We ran HSE on rhombohedral Al2NP (space group R3m, No. 160) (-0.8% [1-100] uniaxial strain) and found that its theoretical smallest direct gap is 0.212 eV. We ran GGA-PBEsol on Ruddlesden-Popper Sr2SnO4 (space group I4/mmm) and found that its lowest optical phonon at the zone centre (negative if imaginary) is 81.20 cm⁻¹. When orthorhombic NiCu7 (space group Cmmm, No. 65) is calculated with GGA-PBE, the theoretical band gap is 0.00 eV. When TaNbS8 (space group P422) is calculated with GGA-PBE, the volume is 19.0 Å³ per atom. We ran AM05 on trigonal Pb6C5Ge (space group P3m1, No. 156) and found that its density of states within about 0.4 eV of the Fermi level is 0.242 states/eV per atom. When tetragonal ZrSi4GeN8 (space group I-4, No. 82) (+1.6% equibiaxial strain in (001)) is calculated with GGA-PBE, the electron effective mass is 0.45 electron masses. We ran PBE+D3 on Al2SeS (space group P-6m2) and found that its theoretical smallest direct gap is 2.302 eV. When rhombohedral Cd2SeTe (space group R3m, No. 160) (+2% equibiaxial strain in (0001)) is calculated with GGA-PBE, the energy relative to the unstrained cell is 5.568 meV/atom and the mean in-plane stress, positive in tension is 1.329 GPa. We ran GGA-PBE on PbCl2 (space group Fm-3m) (-3% uniaxial strain along [110]) and found that its theoretical band gap is 3.35 eV. In experiments on PbCl2 (Pnma), the band gap is 4.86 eV (probably a direct gap, at an unstated temperature, from optical spectra, on microcrystals embedded in NaCl). When a freestanding sheet of ZrSnSe3Te (+3% in-plane biaxial strain) is calculated with PBE+SOC, the density of states within about 0.2 eV of the Fermi level is 0.209 states/eV per atom. When wurtzite aluminum antimonide (+0.5% equibiaxial strain in (11-20)) is calculated with AM05, the theoretical band gap is 0.98 eV. Experiment gives unstrained AlSb (F-43m) a band gap of 1.65 eV (300 K). We ran GGA-PBEsol on orthorhombic Ba2TiSnO6 (space group Amm2, No. 38) (uniaxial [100] strain of +2.4%, laterally clamped) and found that its static dielectric constant is 32.9. When trigonal HfZr2S3Se3 (space group P3m1, No. 156) (-3% [11-20] uniaxial strain) is calculated with rev-vdW-DF2, the volume is 23.2 Å³ per atom. We ran SevenNet-l3i5 (machine-learned potential) on tetragonal lutetium tantalate (space group P-4m2, No. 115) and found that its volume is 11.2 Å³ per atom. As measured, LuTaO4 (P2/c) has a volume of 11.92 Å³/atom (diffraction). When InGeSbTe4 (space group I-4m2) is calculated with LDA, the density of states within about 0.2 eV of the Fermi level is 0.428 states/eV per atom. When orthorhombic BaPbTi2O6 (space group Pmm2, No. 25) (-1% [001] uniaxial strain) is calculated with r²SCAN (remark: doubtful), the electron effective mass is 0.72 electron masses. We ran GGA-PBEsol on Al4PN3 (space group P-43m) and found that its lattice constant a is 4.656 Å, its density is 2.976 g/cm³ and its mean distance to the nearest neighbour is 1.992 Å. When orthorhombic Li4AlTaO6 (space group Amm2, No. 38) is calculated with PBE0@PBE, the theoretical smallest direct gap is 6.320 eV. We ran MACE-MPA-0 (machine-learned potential) on tetragonal Hf2TaSiO8 (space group P-4m2, No. 115) (pressurized to 1.5 GPa) and found that its volume is 10.6 Å³ per atom. We ran PET-MAD-S 1.6+D3(BJ) (machine-learned potential) on AlB5N5P (space group Cm) and found that its shear modulus (Hill average) is 55.97 GPa, its Young's modulus (Hill average) is 135.9 GPa and its Poisson's ratio (Hill average) is 0.214. We ran GGA-PBEsol on monoclinic BaCaMg4Sb4 (space group P2/m, No. 10) and found that its formation energy is -0.74 eV per atom. We ran GGA-PBEsol on rhombohedral Zn2InAl3O8 (space group R-3m, No. 166) and found that its volume is 10.3 Å³ per atom. We ran GGA-PBE on monoclinic TiNbMoSi6 (space group P2, No. 3) (+2.4% equibiaxial strain in (001)) and found that its density of states within about 0.2 eV of the Fermi level is 0.337 states/eV per atom. When cubic Co5O8 (space group F-43m, No. 216) is calculated with GGA-PBEsol, the volume is 9.7 Å³ per atom. When rhombohedral Bi2Sb2S3Te3 (space group R3m, No. 160) is calculated with PBE+D3(BJ), the shear modulus (Hill average) is 23.92 GPa, the Young's modulus (Hill average) is 59.74 GPa, the elastic constant C11 is 89.82 GPa, the elastic constant C12 is 23.67 GPa and the elastic constant C13 is 25.37 GPa. We ran GW (G0W0 from PBEsol) on hexagonal WMoSe4 (space group P-6m2, No. 187) (+3.6% [1-100]/[11-20] shear strain) and found that its theoretical band gap is 1.14 eV. Experiment gives Mo0.5W0.5Se2 (monolayer, P63/mmc) an optical gap of 1.65 eV (monolayer, 12 K, photoluminescence). We ran r²SCAN on LuZn4FeO7 (space group P63/mmc) and found that its magnetic moment is 0.38 μB per atom. When trigonal Si3CSn2 (space group P3m1, No. 156) is calculated with GGA-PBEsol, the volume is 20.9 Å³ per atom. When monoclinic PtPdTe2S2 (space group Pm, No. 6) (-1.6% equibiaxial strain in (001)) is calculated with rev-vdW-DF2, the theoretical band gap is 0.00 eV. When hexagonal zinc silicon nitride (space group P-6m2, No. 187) is calculated with GGA-PBE, the volume is 11.9 Å³ per atom. When rhombohedral ScVC2 (space group R-3m, No. 166) is calculated with GGA-PBE, the lowest optical phonon at the zone centre (negative if imaginary) is 193.2 cm⁻¹. When tetragonal CoNi3Al4 (space group P4/mmm, No. 123) (+1.5% equibiaxial strain in (001)) is calculated with GGA-PBE, the density of states within about 0.2 eV of the Fermi level is 0.624 states/eV per atom.